Simulation summary

compound; space group; system; theory; remark; result; experiment
HfTiZrSn; No. 99; -; HSE06; -; V/N 20.9 Å^3/atom; -
zinc monoselenide; -; -3% strain applied along the [111] axis; HSE06; -; calculated band gap 2.34 eV; unstrained ZnSe (F-43m): band gap = 2.58 eV (298 K)
ZrSi2C3; Imm2; -; PET-OMat-S (machine-learned potential); -; "Voigt–Reuss–Hill shear modulus 76.05 GPa; isotropic Young's modulus in the Voigt–Reuss–Hill (VRH) scheme 199.5 GPa; polycrystalline Poisson's ratio ν (Hill average) 0.311; aggregate compressional wave velocity VP 8.198 km s⁻¹; transverse elastic wave velocity in the polycrystal 4.290 km s⁻¹; Debye temperature from elastic constants 619.2 K"; -
Nb₃MoAl₂C₂; No. 156; -; r2SCAN; -; "basal-plane ρe-ph at 300 K 13.89 μΩ-cm; λ 0.319; electron mean free path at 300 K 8.046 nm"; -
CuInAl₃GaO₈; No. 160; -; MACE-MPA-0 (machine-learned potential); -; "transverse elastic wave velocity in the polycrystal 3.614 km s⁻¹; Debye temperature from elastic constants 550.6 K"; -
LuInO₂F₂; No. 7; -; LDA; -; calculated band gap 2.02 eV; -
Hg₃ZnSeTe₃; No. 25; -; PBEsol; -; minimum optical phonon frequency ω_min at the Γ point (imaginary modes negative) 19.86 cm^-1; -
KAlSeTe; No. 24; +3.6% axial strain along [010] at fixed cross-section; mBEEF; -; calculated smallest valence-to-conduction band gap at the same k-point 3.220 eV; -
FeNiCu₂; No. 119; -; EAM (force field); -; minimum optical phonon frequency ω_min at the Γ point (imaginary modes negative) 174.8 cm^-1; -
Ba₂AuIn₃; No. 8; external pressure of 4 GPa; LDA; -; V/N 26.5 Å^3/atom; -
Be₂SSe; No. 122; +0.8% strain applied along the [100] axis; RS-DDH; -; calculated band gap 3.91 eV; -
Ga₄AsP₂Sb; No. 82; -; AM05; -; "directional harmonic mean hole mass ⟨1/mh*⟩⁻¹ 0.143 m0; enthalpy of mixing ΔH_mix from the I4̄2m end members Ga₄P₃Sb and Ga₄As₃Sb -2.705 meV/atom"; -
ScInAl₂N₄; No. 115; +2.4% equibiaxial strain in (100), other strain components zero; DSH; -; calculated band gap 3.03 eV; -
rhombohedral BaBiO3; R-3; -1.6% uniaxial strain along [0001]; rMS-RPBEl; -; V/N 17.0 Å^3/atom; unstrained BaBiO3 (R-3): volume = 16.52 Å³/atom (diffraction)
Ba₂CrTaSO₅; No. 107; -; OFR2; not the ground state; net magnetic moment μ 0.30 μ_B/atom; -
Sr₄ZnIn; No. 123; -; r2SCAN; -; heat of formation -0.26 eV per atom; -
ScNi₄Al; No. 65; -; PBEsol; -; "density of electronic states g(E) within roughly 0.2 eV on either side of the Fermi level 0.584 states/eV per atom; Voigt–Reuss–Hill shear modulus 80.62 GPa; isotropic Young's modulus in the Voigt–Reuss–Hill (VRH) scheme 207.9 GPa; polycrystalline Poisson's ratio ν (Hill average) 0.290; aggregate compressional wave velocity VP 6.425 km s⁻¹; transverse elastic wave velocity in the polycrystal 3.496 km s⁻¹"; -
Mg₂SiGeSe₆; No. 146; -; PET-OMAD-S (machine-learned potential); -; minimum optical phonon frequency ω_min at the Γ point (imaginary modes negative) 91.69 cm^-1; -
MnGa; No. 63; applied [100]–[010] shear of +3.6%; PET-OMat-S (machine-learned potential); without LO-TO splitting; highest Γ-point phonon frequency 265 cm^-1; -
layered hexagonal MgMoN₂; -; -4.5% equibiaxial strain in (101̄0), other strain components zero; DSH; -; calculated band gap 1.37 eV; -
Mg₃Au₂Cu; No. 65; -; HSE06; -; heat of formation -0.43 eV per atom; -
TiNbMoCu; No. 216; -; r2SCAN; -; "density of electronic states g(E) within roughly 0.2 eV on either side of the Fermi level 0.945 states/eV per atom; mean Fermi speed 3.484 10⁵ m/s"; -
BaB2HfO6; R-3c; -; r2SCAN; -; calculated smallest valence-to-conduction band gap at the same k-point 5.404 eV; -
NbCu; No. 59; -; PET-MAD-S 1.6 (machine-learned potential); doubtful: it relaxed to a cell whose proportions differ from the given one's by over 8%; "Voigt–Reuss–Hill shear modulus 40.10 GPa; isotropic Young's modulus in the Voigt–Reuss–Hill (VRH) scheme 110.8 GPa; polycrystalline Poisson's ratio ν (Hill average) 0.381; aggregate compressional wave velocity VP 4.943 km s⁻¹; transverse elastic wave velocity in the polycrystal 2.166 km s⁻¹; Debye temperature from elastic constants 293.9 K"; -
BaPdCuGa; No. 160; -; PBEsol; without LO-TO splitting; highest Γ-point phonon frequency 210 cm^-1; -
HfAl₂Mn₃; No. 123; applied [100]–[001] shear of +5.4%; PBEsol+DMFT; -; "largest lasting magnetic moment of any d shell in the paramagnetic regime 2.820 μB; largest unscreened (instantaneous) d-shell local moment 3.135 μB"; -
TiPtAg; No. 107; -; PET-OMat-S (machine-learned potential); -; bulk modulus K 140 GPa; -
GaAl₂B₂As₅; No. 160; -; LDA; doubtful: it includes the strain energy of another functional's geometry; heat of formation -0.08 eV per atom; -
BaMgAg₂In₂; No. 164; -; PBEsol; -; heat of formation -0.30 eV per atom; -
KNa2BiBr6; R3; -0.8% biaxial strain in the (0001) plane; LDA; -; V/N 30.7 Å^3/atom; -
CdGaSbTe; No. 160; +2.25% equibiaxial strain in (0001), other strain components zero; r2SCAN; -; "average distance from each atom to its closest neighbor 2.741 Å; distance from tellurium to the closest atom in its first coordination shell 2.700 Å; largest Te–ligand distance in the first coordination shell 2.856 Å"; -
TiMnRhGe; No. 216; -; HSE06; -; calculated smallest valence-to-conduction band gap at the same k-point 1.517 eV; -